Calculated properties

When ScAlBN3 (space group No. 156) is calculated with r²SCAN (remark: doubtful), the hole mass (harmonic mean over directions) is 0.690 m_e.
When Sn4Ge7Si (space group P3m1) (-1.6% biaxial strain in the (0001) plane) is calculated with PET-OMAD-S (machine-learned potential), the volume is 26 Å³ per atom.
We ran PET-OMAD-S (machine-learned potential) on Ba3ZrTi2O9 (space group No. 38) ((001) in-plane biaxial strain of -1%) and found that its energy relative to the unstrained cell is 2.832 meV/atom and its mean in-plane stress, positive in tension is -3.453 GPa.
When cubic ScPb2TaO6 (space group No. 225) is calculated with r²SCAN (remark: doubtful: it includes the strain energy of another functional's geometry), the formation energy is -2.6 eV per atom.
We ran PET-OMat-S (machine-learned potential) on PbSi5N8 (space group No. 166) and found that its formation energy is -0.4 eV per atom.
When Ni6GeSi (space group No. 123) ((001) in-plane biaxial strain of -1%) is calculated with PET-OMAD-S (machine-learned potential), the energy relative to the unstrained cell is 2.223 meV/atom and the mean in-plane stress, positive in tension is -3.448 GPa.
When Zr2GeSiO8 (space group No. 156) is calculated with MACE-MPA-0 (machine-learned potential), the volume is 25 Å³ per atom.
We ran HSE06 on a 2D sheet of TiS2 (titanium(IV) sulfide) (cell parameters taken from HfS2) and found that its ionization energy is 6.8 eV.
When CLYC (cesium lithium yttrium chloride) is calculated with RPBE, the mean electronic relative permittivity is 2.963, the long-wavelength refractive index (mean over directions) is 1.721 and the birefringence (extraordinary less ordinary index) is 0.000. When Cs2LiYCl6 (Fm-3m) is measured, the refractive index is 1.81 (at 305 nm).
When Zn2InAl3O8 (space group No. 8) is calculated with PW91, the electron effective mass is 0.29 electron masses.
We ran LDA (VWN) on VSSe (space group No. 187) ((0001) in-plane biaxial strain of +1%) and found that its density of states within about 0.2 eV of the Fermi level is 0.931 states/eV per atom, its spin polarisation near the Fermi level is -11.15 % and its largest spin moment on one atom is 0.331 μB.
We ran GGA-PBEsol on TaNbRu2 (space group No. 99) ((110) in-plane biaxial strain of +4.5%) and found that its density of states within about 0.4 eV of the Fermi level is 0.886 states/eV per atom, its energy relative to the unstrained cell is 53.15 meV/atom and its mean in-plane stress, positive in tension is 10.47 GPa.
We ran GGA-PBE on Al3PAs2 (space group No. 156) and found that its calculated smallest direct gap is 2.171 eV.
We ran Stillinger-Weber (force field) on Cd3ZnSe4 (space group No. 215) (cell parameters taken from Cd3ZnS4) (remark: without LO-TO splitting) and found that its highest zone-center phonon is 330 cm⁻¹.
We ran PET-MAD-S 1.6 (machine-learned potential) on rhombohedral Sb (space group R-3m) (remark: without LO-TO splitting) and found that its highest zone-center phonon is 160 cm⁻¹. When it is measured, the highest zone-centre phonon is 155.8 cm⁻¹ (single crystal, 7 K, femtosecond pump-probe reflectivity).
We ran GGA-PBEsol on Hg7S5Se2 (space group I-4m2) and found that its volume is 26 Å³ per atom.
We ran PW91 on CrSb (chromium monoantimonide) (space group No. 194) (at 7.5 gigapascals) and found that its density of states within about 0.2 eV of the Fermi level is 0.621 states/eV per atom, its mean Fermi velocity is 3.658 10⁵ m/s, its spin polarisation near the Fermi level is 19.99 % and its largest spin moment on one atom is 2.218 μB. When CrSb (P63/mmc) at ambient pressure is measured, the ordered moment is 2.7 μB (for Cr, 298 K, neutron diffraction).
We ran GGA-PBE on TiNbCuRuAl4 (space group No. 115) (ε_[100] = +3%, uniaxial) and found that its density of states within about 0.4 eV of the Fermi level is 0.650 states/eV per atom, its energy relative to the unstrained cell is 4.563 meV/atom and its uniaxial stress, positive in tension is 3.341 GPa.
When YHf2Zr (space group Pmm2) is calculated with LDA, the density of states within about 0.2 eV of the Fermi level is 0.800 states/eV per atom and the mean Fermi velocity is 2.853 10⁵ m/s.
We ran LDA on Rb2NaBiCl6 (space group No. 123) ((001) in-plane biaxial strain of +2%) and found that its energy relative to the unstrained cell is 5.341 meV/atom and its mean in-plane stress, positive in tension is 1.346 GPa.
We ran PET-OMAD-S (machine-learned potential) on WSnO4 (space group No. 123) ((110) in-plane biaxial strain of -1.2%) and found that its energy relative to the unstrained cell is 5.000 meV/atom and its mean in-plane stress, positive in tension is -6.489 GPa.
We ran SCAN on Al6NP3Sb2 (space group No. 156) and found that its density of states within about 0.4 eV of the Fermi level is 0.076 states/eV per atom.
When SnMoS2Te2 (space group No. 156) is calculated with MACE-MPA-0 (machine-learned potential) (remark: doubtful: it includes the strain energy of another functional's geometry), the formation energy is -0.2 eV per atom.
When Li2TaNbO6 (space group No. 146) ((0001) in-plane biaxial strain of +4.5%) is calculated with GGA-PBEsol, the calculated smallest direct gap is 3.877 eV.